Simulation summary

[RPBE] B2 AuY in #221: density of states within about 0.2 eV of the Fermi level = 0.603 states/eV per atom, mean Fermi velocity = 5.996 10⁵ m/s, Drude plasma energy (mean over directions) = 5.123 eV, resistivity times mean free path, ρλ (mean over directions) = 12.75 10⁻¹⁶ Ω m²
[PBE] hexagonal lutetium in #194, +1% uniaxial strain along [0001]: density of states within about 0.2 eV of the Fermi level = 1.742 states/eV per atom, mean Fermi velocity = 2.962 10⁵ m/s, energy relative to the unstrained cell = 0.904 meV/atom, uniaxial stress, positive in tension = 0.824 GPa
[vdW-DF] D022 TaNi3 in I4/mmm: density of states within about 0.2 eV of the Fermi level = 0.403 states/eV per atom, mean Fermi velocity = 4.163 10⁵ m/s
[r2SCAN] MAX-phase Ti2CGe, at 3 GPa: density of states within about 0.2 eV of the Fermi level = 0.385 states/eV per atom
[PBEsol] rhombohedral SnAu5 in #155, +2.4% uniaxial strain along [0001], other dimensions held: density of states within about 0.2 eV of the Fermi level = 0.251 states/eV per atom, Drude plasma energy (mean over directions) = 5.952 eV, Drude plasma energy (in the basal plane) = 6.394 eV, Drude plasma energy (along c) = 4.950 eV, resistivity times mean free path, ρλ (mean over directions) = 13.73 10⁻¹⁶ Ω m², resistivity times mean free path, ρλ (in the basal plane) = 11.78 10⁻¹⁶ Ω m²
[PBE] hexagonal SnPt, -3.6% biaxial strain in the (0001) plane, other dimensions held: density of states within about 0.2 eV of the Fermi level = 0.342 states/eV per atom, mean Fermi velocity = 9.848 10⁵ m/s, energy relative to the unstrained cell = 52.41 meV/atom, mean in-plane stress, positive in tension = -12.10 GPa
[PBEsol] bcc barium: density of states within about 0.2 eV of the Fermi level = 1.288 states/eV per atom, mean Fermi velocity = 3.785 10⁵ m/s, shear modulus (Hill average) = 6.41 GPa, Young's modulus (Hill average) = 15.65 GPa, elastic constant C11 = 12.88 GPa, elastic constant C12 = 7.54 GPa; vs experimental value: shear modulus 5 GPa, Young's modulus 13 GPa (bcc), C11 12.6 GPa (single crystal), C12 8 GPa (single crystal)
[PBE] fcc Ir in Fm-3m: density of states within about 0.2 eV of the Fermi level = 0.961 states/eV per atom, mean Fermi velocity = 7.580 10⁵ m/s, Drude plasma energy (mean over directions) = 10.36 eV, resistivity times mean free path, ρλ (mean over directions) = 3.763 10⁻¹⁶ Ω m²; vs experimental value: Ir (Fm-3m): product of resistivity and mean free path 3.8 10⁻¹⁶ Ω m² (film, 295 K, by Fuchs' model, Fuchs-Sondheimer fit of resistivity against thickness)
[LDA] rhombohedral In2Li3 in #166, +1.5% shear strain between [1-100] and [0001]: density of states within about 0.2 eV of the Fermi level = 0.210 states/eV per atom
[optB88-vdW] trigonal ZrHf2C3 in #164: density of states within about 0.2 eV of the Fermi level = 0.141 states/eV per atom
[PBEsol] ε-Ti2N in P42/mnm: density of states within about 0.2 eV of the Fermi level = 0.475 states/eV per atom, Drude plasma energy (mean over directions) = 3.908 eV, Drude plasma energy (in the basal plane) = 3.174 eV, Drude plasma energy (along c) = 5.066 eV, resistivity times mean free path, ρλ (mean over directions) = 12.63 10⁻¹⁶ Ω m², resistivity times mean free path, ρλ (in the basal plane) = 19.47 10⁻¹⁶ Ω m²
[r2SCAN] tetragonal Ti2WZrGe4 in #119: density of states within about 0.2 eV of the Fermi level = 0.551 states/eV per atom
[LDA] YAu2 in I4/mmm: density of states within about 0.2 eV of the Fermi level = 0.352 states/eV per atom, mean Fermi velocity = 6.556 10⁵ m/s
[revTPSS] TiHfC2 in P4/mmm: density of states within about 0.2 eV of the Fermi level = 0.147 states/eV per atom
[PBE] Al in Fm-3m, -0.5% uniaxial strain along [110]: density of states within about 0.2 eV of the Fermi level = 0.381 states/eV per atom, mean Fermi velocity = 14.91 10⁵ m/s, Drude plasma energy (mean over directions) = 12.44 eV, resistivity times mean free path, ρλ (mean over directions) = 5.028 10⁻¹⁶ Ω m²; vs experimental value: unstrained Al (Fm-3m): plasma energy 14.98 eV, product of resistivity and mean free path 7.6 10⁻¹⁶ Ω m² (single crystal, by Fuchs' model, residual resistivity against thickness)
[PBE] Ru2Ge3 in I4/mmm: density of states within about 0.2 eV of the Fermi level = 0.660 states/eV per atom, spin polarisation near the Fermi level = 12.59 %, largest spin moment on one atom = 0.513 μB
[LDA] AlB2-type yttrium diboride: density of states within about 0.2 eV of the Fermi level = 0.335 states/eV per atom, mean Fermi velocity = 5.872 10⁵ m/s
[r2SCAN] trigonal Al3NiPt in #156: density of states within about 0.2 eV of the Fermi level = 0.190 states/eV per atom
[PBE] hexagonal SnAuY in #186: density of states within about 0.2 eV of the Fermi level = 0.146 states/eV per atom
[PBEsol] trigonal TaHf2C3 in #164: density of states within about 0.2 eV of the Fermi level = 0.231 states/eV per atom, shear modulus (Hill average) = 214.6 GPa, Young's modulus (Hill average) = 514.8 GPa, elastic constant C11 = 562.3 GPa, elastic constant C12 = 136.6 GPa, elastic constant C13 = 157.8 GPa
[LDA] C15 Bi2K (remark: doubtful): density of states within about 0.2 eV of the Fermi level = 0.285 states/eV per atom
[vdW-DF-cx] B2 cobalt aluminide, at 10 GPa: density of states within about 0.2 eV of the Fermi level = 0.384 states/eV per atom, mean Fermi velocity = 3.391 10⁵ m/s, Drude plasma energy (mean over directions) = 4.146 eV, resistivity times mean free path, ρλ (mean over directions) = 16.65 10⁻¹⁶ Ω m²
[SCAN] rock-salt lanthanum antimonide in #225 (remark: doubtful): density of states within about 0.2 eV of the Fermi level = 0.091 states/eV per atom
[rev-vdW-DF2] AgBiTe2 in R-3m: density of states within about 0.2 eV of the Fermi level = 0.144 states/eV per atom
[r2SCAN] hcp cadmium in #194: density of states within about 0.2 eV of the Fermi level = 0.200 states/eV per atom, mean Fermi velocity = 14.99 10⁵ m/s
[PBEsol] trigonal Al3CuNi in #156: density of states within about 0.2 eV of the Fermi level = 0.198 states/eV per atom, shear modulus (Hill average) = 87.68 GPa, Young's modulus (Hill average) = 214.8 GPa, elastic constant C11 = 238.2 GPa, elastic constant C12 = 81.60 GPa, elastic constant C13 = 59.50 GPa
[AM05] hexagonal SnAg2Au in #187 (remark: doubtful): density of states within about 0.2 eV of the Fermi level = 0.301 states/eV per atom, mean Fermi velocity = 10.16 10⁵ m/s
[WC] In in I4/mmm: density of states within about 0.2 eV of the Fermi level = 0.445 states/eV per atom, mean Fermi velocity = 15.21 10⁵ m/s, Drude plasma energy (mean over directions) = 10.71 eV, Drude plasma energy (in the basal plane) = 10.83 eV, Drude plasma energy (along c) = 10.45 eV, resistivity times mean free path, ρλ (mean over directions) = 6.880 10⁻¹⁶ Ω m²; vs experimental value: plasma energy 10.9 eV (unrestricted Drude plus two-Lorentz fit)
[r2SCAN] Ni3Sn-type Rh3Mo: density of states within about 0.2 eV of the Fermi level = 0.789 states/eV per atom
[r2SCAN] D022-TiGa3 in I4/mmm: density of states within about 0.2 eV of the Fermi level = 0.332 states/eV per atom, mean Fermi velocity = 6.016 10⁵ m/s, Drude plasma energy (mean over directions) = 4.819 eV, Drude plasma energy (in the basal plane) = 4.977 eV, Drude plasma energy (along c) = 4.489 eV, resistivity times mean free path, ρλ (mean over directions) = 14.35 10⁻¹⁶ Ω m²
[vdW-DF] perovskite-type Rh3LuB: density of states within about 0.2 eV of the Fermi level = 0.748 states/eV per atom
[SCAN] rhombohedral TiZrSi in #160: density of states within about 0.2 eV of the Fermi level = 0.447 states/eV per atom, mean Fermi velocity = 2.526 10⁵ m/s